Simulation summary

| Formula | Space group | Case | Theory | Result | experimental value |
|---|---|---|---|---|---|
| tetragonal Cs2AgMnF6 | I4/mmm, No. 139 | - | r2SCAN+U | magnetic moment per atom 0.4 μ_B/atom | - |
| monoclinic LiAlSiO4 | Pc, No. 7 | - | DFT-r2SCAN | ε∞ 2.46; min. optical phonon freq. (Γ point) 160 1/cm; highest zone-centre vibrational frequency including the LO shift 1100 1/cm | - |
| rhombohedral Ga2SeS | R3m, No. 160 | - | r2SCAN+D4 | mean atomic volume 23 Å^3/atom | - |
| cubic Ti3Al | Fm-3m, No. 225 | - | DFT-r2SCAN | mean atomic volume 17 Å^3/atom | Ti3Al (P63/mmc): volume = 16.72 Å³/atom (300 K, diffraction) |
| tetragonal KMo2O6 | P4/mmm, No. 123 | - | DFT-r2SCAN | magnetic moment per atom 0.0 μ_B/atom | - |
| Mg2ScRuO6 | R3 | - | DFT-r2SCAN | maximum local magnetic moment 1.57 μ_B; magnetisation μ0M 0.00 T; lowest energy among non-FM spin configurations, referenced to FM -10.9 meV per magnetic atom | - |
| orthorhombic CsFeSnS3 | Cmcm, No. 63 | - | r2SCAN linear response, mean field | mean-field Néel temperature T_N from linear-response theory 675 K | - |
| orthorhombic LiMgN | - | - | DFT-PBE | rigidity modulus 77 GPa; E-modulus 183 GPa | - |
| tetragonal LuFe4As2 | P42/mnm, No. 136 | - | DFT-r2SCAN | ΔHf -0.4 eV/atom | - |
| monoclinic Na4AgAuP2 | C2/m, No. 12 | - | HSEsol | magnetic moment per atom 0.0 μ_B/atom | - |
| tetragonal Y2Bi | I4/mmm, No. 139 | non-spin-polarized | DFT-r2SCAN | crystal density 7.27 g/cm3; cohesive energy per atom 4.23 eV/atom; D(EF) 1.26 per eV per atom | - |
| KZn4P3 | P4/mmm | - | DFT-HSE06 | computed band gap Eg 1.1 eV | - |